Calculated properties

When trigonal CsTlTiF6 (space group #156) is calculated with PET-MAD-S 1.6 (machine-learned potential), the mean atomic volume is 17.2 A^3/atom.
When triclinic Pt3PdBi3Sb5 (space group #1) is calculated with PBE, the mean atomic volume is 24.6 A^3/atom.
When tetragonal ZrAs2S6 (space group #84) is calculated with r2SCAN, the mean atomic volume is 27.8 A^3/atom.
We ran LDA on Mg3Al (space group P63/mmc) and found that its mean atomic volume is 19.8 A^3/atom.
When monoclinic Hf2TiS6 (space group #12) is calculated with PBE+D3(BJ), the mean atomic volume is 20.4 A^3/atom.
We ran PBE+D3(BJ) on monoclinic ordered Bi2S0.5Se2.5 (space group #6) and found that its mean atomic volume is 27.8 A^3/atom.
When monoclinic Te2GeO6 (space group #14) is calculated with PBEsol, the mean atomic volume is 14.7 A^3/atom. Measurements on it find a volume of 14.81 Å³/atom (293 K, diffraction).
We ran SevenNet-0 (machine-learned potential) on tetragonal YInGeMoS8 (space group #119) and found that its mean atomic volume is 25.2 A^3/atom.
We ran PBEsol on tetragonal LaScTaNbO8 (space group #82) and found that its mean atomic volume is 12.2 A^3/atom.
When orthorhombic ordered K4Sb0.5P2.5 (space group #38) is calculated with PBE+D3(BJ), the mean atomic volume is 30.4 A^3/atom.
We ran PBE on α-Hf and found that its mean atomic volume is 22.4 A^3/atom. Experimentally, Hf (P63/mmc) has a volume of 22.35 Å³/atom (diffraction).
When monoclinic InGa5N6 (space group #8) is calculated with PBE, the mean atomic volume is 12.4 A^3/atom.
When InBi (space group P4/nmm) is calculated with SevenNet-l3i5 (machine-learned potential), the mean atomic volume is 31.4 A^3/atom. In the lab, it shows a volume of 29.88 Å³/atom (diffraction).
We ran r2SCAN on monoclinic LiAsSe2 (space group #12) and found that its mean atomic volume is 22.4 A^3/atom. Measurements on LiAsSe2 (Cc) find a volume of 21.74 Å³/atom (100 K, diffraction).
We ran PET-OMat-S+D3(BJ) (machine-learned potential) on Sc2InN3 (space group P-3m1) and found that its mean atomic volume is 11.7 A^3/atom.
When In4SeS3 (space group Pm) is calculated with PET-OMAD-S (machine-learned potential) (remark: doubtful: it relaxed to a cell whose proportions differ from the given one's by over 8%), the mean atomic volume is 23.8 A^3/atom.